First-principles data

| Crystal | Space group | Case | Functional | Remark | Result | measured |
|---|---|---|---|---|---|---|
| Si53 Sn1 | F-43m | - | HSE | - | magnetization M 0.00 μB/atom | - |
| α-MgCl2 | - | spin-paired calculation | r²SCAN | - | density 2.26 g/cm^3; E_coh 3.60 eV/atom | MgCl2 (R-3m): cohesive energy = 246.88 kcal/mol (single crystal, atomization enthalpy at 298.15 K); MgCl2 (rhombohedral, R-3m): density = 2.32 g/cm³ |
| Bi3 La4 Se1 | P2/c | - | r²SCAN+rVV10 | - | magnetization M 0.00 μB/atom | - |
| Rh2 Sn7 Sr3 | Cmmm | - | r²SCAN | - | formation enthalpy -0.59 eV/atom | - |
| Ba3 Bi3 Sc1 | Cmce | Co_Sc defect | the study of a defect (r²SCAN+rVV10, along one configuration coordinate) | - | FWHM of the defect emission band at room temperature 0.25 eV; defect Huang-Rhys factor S 19.2 | - |
| Co2 Ge2 Ni1 | Pmma | - | r²SCAN | - | magnetization M 0.15 μB/atom | - |
| Ba4 Ge1 P4 (210) | P-43n | - | r²SCAN+rVV10 | may be polar | specific surface energy 0.76 J m⁻² | - |
| Ca2 Ga1 Ge3 Pt4 | P-4m2 | - | r²SCAN | - | volume per atom 18.6 Å^3/atom | - |
| TiNb5C6 | C2/m | - | GGA-PBEsol | - | magnetization M 0.00 μB/atom | - |
| Ge2 S1 Se1 | Pmc21 | - | HSE | - | calculated minimum direct energy gap 1.62 eV; calculated band gap including spin-orbit coupling 1.59 eV | Ge2 S1 Se1 (alloy, Pnma): smallest direct gap = 1.38 eV (polarised absorption and photoreflectance), band gap = 1.28 eV (optical absorption) |
| Mg15 O48 Ru1 Si16 (111) | Cm | - | r²SCAN | - | specific surface energy 0.99 J m⁻² | - |
| RhO2 | P42/mnm | (110) surface | RPBE | - | ΔE_H (RPBE) -1.68 eV | - |
| Co6GeB2 | Immm | - | r²SCAN | - | density 8.59 g/cm^3; decomposition energy (negative if stable) 64 meV/atom; E_coh 5.04 eV/atom; density of states at the Fermi energy 0.69 per eV per atom | - |
| MnP-type PdGe | Pnma | dilute P impurity | r²SCAN | - | P solution energy E_sol 0.17 eV; phosphorus solution energy E_sol at saturation 0.55 eV; ΔV_rel(P) -1.8 Å^3 | - |
| Mn1 O5 Te2 | P42/nbc | - | r²SCAN+U | - | bulk modulus B_0 54 GPa | - |
| Mn1 O4 Tb1 (310) | I41/amd | - | r²SCAN+U | - | specific surface energy 0.77 J m⁻² | - |
| alpha-Ga2O3 | R-3c | - | r²SCAN | - | clamped-ion permittivity ε_∞ computed with the r2SCAN functional 4.01 | electronic permittivity = 3.69 (α, corundum) |
| Mg1 Se3 Zn2 | Cc | - | HSE | - | calculated minimum direct energy gap 2.79 eV; calculated band gap including spin-orbit coupling 2.66 eV | - |
| Sb3 Sc10 Te3 | P-62m | - | r²SCAN+rVV10 | - | magnetization M 0.00 μB/atom | - |
| I4 Pt4 Te3 | P-1 | - | r²SCAN+rVV10 | - | density 8.21 g/cm^3; decomposition energy (negative if stable) 60 meV/atom; E_coh 3.69 eV/atom | - |
| NiAs-type VP | - | - | r²SCAN | - | site magnetic moment (max.) 1.14 μB; magnetization 0.00 T; modulus of the electron spin polarization P(E_F) 0.00 %; energy change from FM to the most stable non-FM ordering -61 meV per magnetic atom | - |
| C14 I3 In1 O14 Re4 | C2/c | - | r²SCAN+rVV10 | - | volume per atom 18.2 Å^3/atom | volume = 19.34 Å³/atom (diffraction) |
| Au1 Ge1 Sc2 (100) | P21/m | slab: large | RPBE | - | ΔE_H (RPBE) -0.20 eV; RPBE-calculated adsorption energy E_ads for CH3 0.60 eV; DFT-RPBE adsorption energy of atomic hydrogen minus that of CH3 -0.79 eV | - |
| Co5 Ir4 (301) | I4/mmm | - | r²SCAN | - | specific surface energy 2.10 J m⁻² | - |